{"formula": "MgZr2Sn intermetallic", "sg": "#123", "xc": "PET-MAD-S 1.6 (machine-learned potential)", "volume per atom [Å³/atom]": 21.7}
{"formula": "Li10N3Br", "sg": "P-6m2", "case": "+1% biaxial strain in the (0001) plane", "xc": "MACE-MPA-0+D3(BJ) (machine-learned potential)", "volume per atom [Å³/atom]": 12.5}
{"formula": "Hf3VN4 (hafnium vanadium nitride)", "sg": "#47", "xc": "GGA-PBEsol", "volume per atom [Å³/atom]": 10.8}
{"formula": "Ti5In intermetallic", "sg": "#123", "xc": "r²SCAN+SOC", "volume per atom [Å³/atom]": 17.9}
{"formula": "NaSrCO3F", "sg": "P-6m2", "xc": "SevenNet-l3i5 (machine-learned potential)", "volume per atom [Å³/atom]": 16.0}
{"formula": "NbW5 intermetallic", "sg": "#164", "xc": "HSE", "volume per atom [Å³/atom]": 16.1}
{"formula": "AgZnGaS3 (silver zinc gallium sulfide)", "sg": "#8", "xc": "optB88-vdW", "volume per atom [Å³/atom]": 21.9}
{"formula": "VMo2S3Se3", "sg": "P3m1", "xc": "rVV10", "volume per atom [Å³/atom]": 19.5}
{"formula": "NiTi intermetallic", "sg": "#11", "xc": "PET-OMat-S (machine-learned potential)", "volume per atom [Å³/atom]": 13.7, "measured": "volume 13.70 Å³/atom (diffraction)"}
{"formula": "InAlMo2O8 (indium aluminum molybdenum oxide)", "sg": "#164", "xc": "PET-MAD-S 1.6 (machine-learned potential)", "volume per atom [Å³/atom]": 16.2}
{"formula": "MgAg2In intermetallic", "sg": "#225", "xc": "GGA-PBEsol", "volume per atom [Å³/atom]": 18.3}
{"formula": "V2S3Se", "sg": "#6", "xc": "HSE06+D3(BJ)", "volume per atom [Å³/atom]": 16.8}
{"formula": "TiFeB2 (titanium iron boride)", "sg": "#38", "xc": "GGA-PBEsol", "volume per atom [Å³/atom]": 9.0}
{"formula": "LiBSe2", "sg": "#122", "xc": "SOGGA11", "volume per atom [Å³/atom]": 16.6}
{"formula": "TaV3N4 (tantalum vanadium nitride)", "sg": "#35", "xc": "r²SCAN", "volume per atom [Å³/atom]": 9.1}
{"formula": "Ca3SiO", "sg": "#74", "xc": "HSE", "volume per atom [Å³/atom]": 20.8, "measured": "Ca3SiO (Pnma): volume 20.98 Å³/atom (diffraction)"}
{"formula": "In4Al2AsSb5", "sg": "#156", "case": "ε_biax = -1% in the (0001) plane", "xc": "HISS", "volume per atom [Å³/atom]": 31.0}
{"formula": "TiNb3B4 (titanium niobium boride)", "sg": "#8", "xc": "r²SCAN", "volume per atom [Å³/atom]": 11.2}
{"formula": "Li2PbSe3 (lithium lead selenide)", "sg": "#44", "xc": "HSE", "volume per atom [Å³/atom]": 26.5}
{"formula": "Rb3NaAuICl2", "sg": "Pm", "xc": "PBEsol+D3(BJ)", "volume per atom [Å³/atom]": 33.5}
{"formula": "Si3Ge2Sn", "sg": "P3m1", "case": "-2.4% uniaxial strain along [0001]", "xc": "GFN1-xTB (tight binding)", "volume per atom [Å³/atom]": 23.8}
{"formula": "SiS2", "sg": "Pna21", "case": "+1.5% biaxial strain in the (001) plane", "xc": "HISS", "volume per atom [Å³/atom]": 22.5, "measured": "unstrained SiS2 (I-42d): volume 21.34 Å³/atom (diffraction)"}
{"formula": "TiCr5", "sg": "C2/m", "xc": "OFR2", "volume per atom [Å³/atom]": 11.8}
{"formula": "ZrTiS4 (zirconium titanium sulfide)", "sg": "#164", "xc": "LDA", "volume per atom [Å³/atom]": 19.0}